Simulation summary

Compound; Space group; Functional; Result; measured
Ga4BaSe7; Pc; r2SCAN+rVV10; "modulus of rigidity 17 GPa; Young's modulus of elasticity 45 GPa"; Young's modulus = 57.6 GPa (single crystal, 289.85 K, nanoindentation)
Al3SbTe3; P-3m1; HSE; theoretical energy band gap 1.81 eV; -
SnSe2; P2/m; r2SCAN+rVV10; volume 26.3 Å3/atom; SnSe2 (P-3m1): volume = 25.74 Å³/atom (diffraction)
HfScN2; P4/nmm; r²SCAN; volume 11.5 Å3/atom; -